Computed values

r²SCAN+rVV10 predicts that lithium hydroxide chloride in Pmma has a net magnetic moment μ of 0.00 μ_B/atom.
r2SCAN predicts that K2Pd3Se4S2 in C2/m has a net magnetic moment μ of 0.00 μ_B/atom.
vdW-DF-cx predicts that BaGe2Br6 in R3 has a net magnetic moment μ of 0.00 μ_B/atom.
r2SCAN predicts that potassium tetrafluoropalladate(II) in I4/mmm has a net magnetic moment μ of 0.00 μ_B/atom.
r2SCAN predicts that manganese ferrite in R3m has a net magnetic moment μ of 0.69 μ_B/atom. As measured, MnFe2O4 (spinel, Fd-3m) has a saturation moment per atom of 0.643 μB (0 K).
HSE06 predicts that BiCuW2O8 in P-1 has a net magnetic moment μ of 0.00 μ_B/atom.
r²SCAN+U predicts that Li16Mn6SeO23 in Cm (remark: the magnetic order is undecided) has a net magnetic moment μ of 0.39 μ_B/atom.
rev-vdW-DF2 predicts that sulfur dibromide in Cc has a net magnetic moment μ of 0.00 μ_B/atom.
r2SCAN predicts that Ba5GeO3 in Cmcm has a net magnetic moment μ of 0.00 μ_B/atom.
r²SCANh gives Ba2Hf3O8 in C2/m a net magnetic moment μ of 0.00 μ_B/atom.
PBE gives orthorhombic dicobalt carbide a net magnetic moment μ of 0.67 μ_B/atom.
r²SCAN+D4 predicts that SClF in P2_1 has a net magnetic moment μ of 0.00 μ_B/atom.
r²SCAN+U predicts that KAgNiF6 in F-43m has a net magnetic moment μ of 0.00 μ_B/atom.
r2SCAN gives RbNd2CuS4 in Cmcm (remark: 4f moments left out) a net magnetic moment μ of 0.00 μ_B/atom.
r2SCAN predicts that InTaOBr4 in P4 has a net magnetic moment μ of 0.00 μ_B/atom.
r²SCAN+rVV10 predicts that K2Cu2HfS4 in C222 has a net magnetic moment μ of 0.00 μ_B/atom.
HSEsol predicts that gallium(III) sulfide in P6_122 has a net magnetic moment μ of 0.00 μ_B/atom.
r²SCAN+rVV10 predicts that Cs3Mg2HgBi3 in Pmmn has a net magnetic moment μ of 0.00 μ_B/atom.
r2SCAN gives Sr2ScNbO6 in I4/m a net magnetic moment μ of 0.00 μ_B/atom.
PBE predicts that TiVNi2Ga2 in P6_3/mmc has a net magnetic moment μ of 0.00 μ_B/atom.
r2SCAN predicts that FeBeSi in Fdd2 has a net magnetic moment μ of 0.00 μ_B/atom.
r²SCAN+U+rVV10 predicts that Fe2BrF5 in P4/nbm has a net magnetic moment μ of 0.00 μ_B/atom.
r2SCAN predicts that Ca2MnMoO6 in R3 has a net magnetic moment μ of 0.00 μ_B/atom.
r²SCAN+U predicts that Sr2MnGeO6 in Fm-3m has a net magnetic moment μ of 0.00 μ_B/atom.
r2SCAN gives BaMgSi in P6_3/mmc a net magnetic moment μ of 0.00 μ_B/atom.
r2SCAN predicts that MgCo3Rh4 in Im-3m has a net magnetic moment μ of 1.28 μ_B/atom.
r²SCAN+U predicts that Li2CrVO4 in C2/m (remark: the magnetic order is undecided) has a net magnetic moment μ of 0.12 μ_B/atom.
r2SCAN gives Ca5MgB2N6 in Pmm2 a net magnetic moment μ of 0.00 μ_B/atom.
HSE06+D3 gives Pb3PdO4 in I4mm a net magnetic moment μ of 0.00 μ_B/atom.
r²SCAN+U gives Rb5Ni2Au3O10 in P1 (remark: the magnetic order is undecided) a net magnetic moment μ of 0.10 μ_B/atom.
r2SCAN predicts that EuPd2 in Fd-3m has a net magnetic moment μ of 2.35 μ_B/atom. Measurements on it find a net moment of 2.33 μB/atom (by magnetisation measurements, on a single crystal).
r2SCAN predicts that NaLaTe2 in P-3m1 has a net magnetic moment μ of 0.00 μ_B/atom.